With PBE, we obtain for tetragonal lead titanium oxide (P4mm, tetragonal) (+1.5% axial strain in the [110] direction) a strain energy of 1.611 meV/atom and a stress along the uniaxial loading direction (positive for tension) of 2.403 GPa. Calculations on VMo3S7Se (P3m1, trigonal) (under biaxial strain of -1.5% in the (0001) plane) with LDA yield a total magnetic moment per atom of 0.00 μB per atom. With PBE, we obtain for Cd2AsBr (P3m1, trigonal) (under biaxial strain of -0.5% in the (0001) plane) a theoretical band gap of 0.00 eV. Calculations on Nb2RuVO8 (Immm, orthorhombic) (under biaxial strain of -1% in the (001) plane) with MACE-MPA-0 (machine-learned potential) yield a strain energy of 3.526 meV/atom and a half-trace of the in-plane stress tensor (compression negative) of -4.988 GPa. Calculations on Al2GaNP2 (P3m1, trigonal) with PET-MAD-S 1.6 (machine-learned potential) yield an average volume per atom of 16.9 A^3/atom. With PBE+D3(BJ), we obtain for PVS2Se2 (P3m1, trigonal) an average volume per atom of 18.4 A^3/atom. With LDA, we obtain for AgLi4F5 (R-3m, rhombohedral) (under biaxial strain of +3% in the (0001) plane) an average volume per atom of 9.0 A^3/atom. Calculations on Al2TeSe (R3m) with PBE+D3(BJ) yield a polycrystalline shear modulus in the Voigt-Reuss-Hill approximation of 17.70 GPa, a Hill-averaged Young's modulus of 43.87 GPa, a C11 of 81.40 GPa, a C12 of 20.90 GPa and a C13 of 9.95 GPa. With PET-OMat-S (machine-learned potential), we obtain for NiFeMn6 (Pm-3, cubic) a compression modulus of 122 GPa. Calculations on Mg2SiO4 (Fd-3m) with HSE06+D3(BJ) yield a theoretical direct gap Eg,dir of 6.624 eV. As measured, Mg2SiO4 (forsterite, Pnma) has a band gap of 8.8 eV. Calculations on CoMnK2F6 (P4/mmm, tetragonal) (+1.6% axial strain in the [100] direction) with LDA (remark: not the ground state) yield a total magnetic moment per atom of 0.77 μB per atom. With PBE+U, we obtain for FeLa2CaO6 (R-3, rhombohedral) (-0.5% axial strain in the [0001] direction) a maximum atom-resolved spin moment of 3.729 μ_B. With PBEsol, we obtain for a two-dimensional crystal of MoTaSe3S (remark: doubtful) an electron work function of 5.56 eV. With Vashishta (force field), we obtain for orthorhombic tridymite (SiO2) (C2221) (+1% biaxial strain in the (001) plane) an average volume per atom of 14.6 A^3/atom. In experiments on unstrained SiO2 (C2221), the volume is 15.08 Å³/atom (diffraction). Calculations on HgPbS2 (P3m1, trigonal) with PBE yield an average volume per atom of 31.3 A^3/atom. Calculations on SiGe (Pmma) (+3.6% uniaxial strain along [001], other dimensions held) with PBE yield a min. optical phonon freq. at Γ (imag. as negative) of 102.2 cm⁻¹. Calculations on 4H-zinc(II) sulfide (P63mc configuration 2 prior to optimization) with TPSS (remark: doubtful: it includes the strain energy of another functional's geometry) yield an energy relative to the P63mc (form 1) phase of 0.05 meV/atom. Calculations on rock-salt hafnium mononitride (Fm-3m, cubic) with TPSS yield an average volume per atom of 11.6 A^3/atom. As measured, it has a volume of 11.53 Å³/atom (diffraction). With SevenNet-l3i5+D3(BJ) (machine-learned potential), we obtain for RbH8GaN4 (P4/n, tetragonal) a C44 of 8.85 GPa, a Poisson's ratio from the Hill-averaged bulk and shear moduli of 0.235, an aggregate compressional wave velocity VP of 3.248 km s⁻¹, a vt (polycrystal) of 1.911 km s⁻¹ and a Debye characteristic temperature from elastic data of 290.1 K. With PBEsol, we obtain for NbCuCs2Se4 (Fddd, orthorhombic) (+1.5% axial strain in the [001] direction) a unit-cell edge length a of 5.725 angstrom, a b lattice parameter of 14.38 angstrom, a unit-cell parameter c of 25.55 angstrom, a ρ of 4.663 g cm⁻³, a mean nearest-neighbour distance of 2.720 angstrom and a shortest Se–neighbor distance in the first coordination shell of 2.410 angstrom. Measurements on NbCuCs2Se4 (Fddd) find a = 5.804, b = 14.486, c = 25.418 Å (293 K, diffraction, on the paper's own axes). With PBEsol, we obtain for Sn2ZrHfO8 (I-4, tetragonal) an electron effective mass of 0.42 m_e. Calculations on K3GaSe3 (P21/c) (-1.5% biaxial strain in the (010) plane) with HSE06@PBE yield a theoretical direct gap Eg,dir of 3.084 eV. With SevenNet-l3i5 (machine-learned potential), we obtain for monoclinic hafnium dioxide (+1.5% axial strain in the [100] direction) a strain energy of 1.853 meV/atom and a stress along the uniaxial loading direction (positive for tension) of 3.447 GPa. With PBEsol, we obtain for chalcopyrite cadmium germanium diarsenide (remark: without LO-TO splitting) a highest phonon wavenumber at q = 0 (without LO–TO splitting) of 258 cm⁻¹. When it is measured, the highest zone-centre phonon is 273.7 cm⁻¹ (room-temperature micro-Raman). Calculations on PbGaPt6 (P4/mmm, tetragonal) with r2SCAN+rVV10 yield a density of states within about 0.2 eV of the Fermi energy of 0.479 states/eV per atom. Calculations on PdPtNi6 (Pmm2) with r²SCAN (remark: doubtful: it includes the strain energy of another functional's geometry) yield a formation energy from the elements of 0.01 eV per atom. Calculations on Zr2TiN (P63/mmc) with RPBE (remark: doubtful: it includes the strain energy of another functional's geometry) yield a formation energy from the elements of -0.82 eV per atom. With PBE+D3(BJ), we obtain for GaIn3Se3S (P3m1, trigonal) (under biaxial strain of -0.75% in the (0001) plane) an electron effective mass of 0.10 m_e. Calculations on BaTiIr6Si4 (P6/mmm) with LDA yield a DOS spin polarization near EF of 28.57 % and a maximum atom-resolved spin moment of 0.636 μ_B. Calculations on InSnTe2 (P4/mmm) (+0.5% biaxial strain in the (001) plane) with MACE-MPA-0 (machine-learned potential) yield a strain energy of 0.411 meV/atom and a half-trace of the in-plane stress tensor (compression negative) of 0.406 GPa. Calculations on Ge2STe (Cm, monoclinic) with PBEsol yield a theoretical band gap of 0.42 eV. With PBEsol, we obtain for aluminium niobate (AlNbO4) (P21, monoclinic) a unit-cell edge length a of 4.890 angstrom, a b lattice parameter of 4.722 angstrom, a unit-cell parameter c of 5.119 angstrom, a ρ of 5.208 g cm⁻³, a mean nearest-neighbour distance of 1.902 angstrom and a lattice angle β of the conventional cell of 97.28 degrees.